Simulation summary

GGA-PBEsol gives CdPb3SeTe3 in Amm2, no. 38 ([010], [100] shear strain component = +2.4%) an orientationally averaged effective hole mass (harmonic average) of 0.092 m_e, an E(ε) − E(0) of 0.754 meV atom⁻¹ and a τ of 0.317 GPa.

GGA-PBEsol predicts that n = 3 Ruddlesden–Popper Ti3Sr4O10 (+1.6% strain along [100], no Poisson relaxation) (remark: doubtful) has an orientationally averaged effective hole mass (harmonic average) of 1.481 m_e.

optB88-vdW predicts that Pb4Sn2P2O13 in Imm2 (on the lattice of Pb4Sn2Sb2O13) has an orientationally averaged effective hole mass (harmonic average) of 1.284 m_e.

PW91 predicts that Hf2SrBaO6 in P4/mmm, no. 123 (remark: doubtful) has an orientationally averaged effective hole mass (harmonic average) of 1.244 m_e.

r2SCAN meta-GGA gives GaBN2 in P3m1, no. 156 an orientationally averaged effective hole mass (harmonic average) of 0.716 m_e.

LDA+U gives TiZrSn2O6 in P4mm, no. 99 (remark: doubtful: it relaxed to a cell whose proportions differ from the given one's by over 8%) an orientationally averaged effective hole mass (harmonic average) of 0.456 m_e.

r2SCAN meta-GGA gives SnHfCa2O6 in C2/m, no. 12 (remark: doubtful) an orientationally averaged effective hole mass (harmonic average) of 2.255 m_e.

GGA-PBEsol gives Ga2InScS6 in R3, no. 146 an orientationally averaged effective hole mass (harmonic average) of 0.847 m_e.

optB88-vdW gives elpasolite cesium sodium indium chloride (+1.6% (001) biaxial strain) (remark: doubtful) an orientationally averaged effective hole mass (harmonic average) of 1.683 m_e.

r²SCAN+D3(BJ) predicts that ordered AlTe0.5Se0.5 in R3m, no. 160 has an orientationally averaged effective hole mass (harmonic average) of 0.432 m_e.

rev-vdW-DF2 predicts that CrBr3 in R-3 (-1% biaxial strain in the (0001) plane) has an orientationally averaged effective hole mass (harmonic average) of 2.810 m_e, a max. atomic spin moment m_s of 2.897 Bohr magnetons, an E(ε) − E(0) of 1.343 meV atom⁻¹ and a mean in-plane stress (negative in compression) of -0.761 GPa. As measured, unstrained CrBr3 (rhombohedral BiI3 type, R-3) has an ordered moment of 2.83 μB (for Cr, polarized neutron diffraction).

PBE+D3(BJ) gives rocksalt zinc monoxide (remark: doubtful) an orientationally averaged effective hole mass (harmonic average) of 0.777 m_e. Experiment gives ZnO (wurtzite, P63mc) a hole mass of 0.59 m_e (single value).

GGA-PBEsol predicts that Sr2PbTiO6 in P4mm (-0.5% uniaxial strain along [100]) has an orientationally averaged effective hole mass (harmonic average) of 1.431 m_e.

DFT-LDA predicts that GaInSc2Se6 in R3, no. 146 has an orientationally averaged effective hole mass (harmonic average) of 0.799 m_e.

TASK predicts that Zn2CdS2Se in P3m1, no. 156 has an orientationally averaged effective hole mass (harmonic average) of 0.563 m_e.

GGA-PBE gives SnPF in P3m1 an orientationally averaged effective hole mass (harmonic average) of 0.311 m_e.

optB88-vdW predicts that SbSeS in C2/m, no. 12 has an orientationally averaged effective hole mass (harmonic average) of 0.369 m_e.

r2SCAN meta-GGA gives a 2D sheet of Pt2TiS2Se4 (+2% uniaxial strain along the shortest lattice vector, other dimensions fixed) an orientationally averaged effective hole mass (harmonic average) of 0.399 m_e, an E(ε) − E(0) of 3.576 meV atom⁻¹ and an in-plane uniaxial stress (+ tensile, − compressive) of 1.628 N/m.

GGA-PBE gives TaBiSr2O6 in Pmm2, no. 25 (remark: doubtful) an orientationally averaged effective hole mass (harmonic average) of 1.047 m_e.

GGA-PBEsol gives Pb5S4Se in I-4m2 (remark: doubtful) an orientationally averaged effective hole mass (harmonic average) of 0.592 m_e.

GGA-PBE gives ordered W0.5Mo0.5O2 in P-6m2, no. 187 an orientationally averaged effective hole mass (harmonic average) of 0.503 m_e.

r2SCAN meta-GGA predicts that AlGaIn2O6 in P-6m2, no. 187 (2 GPa) has an orientationally averaged effective hole mass (harmonic average) of 1.903 m_e.

GGA-PBEsol gives HfPbSc2O6 in R-3, no. 148 (3 GPa) an orientationally averaged effective hole mass (harmonic average) of 2.411 m_e.

DFT-LDA predicts that α-cristobalite SiO2 in P41212 has an orientationally averaged effective hole mass (harmonic average) of 1.899 m_e.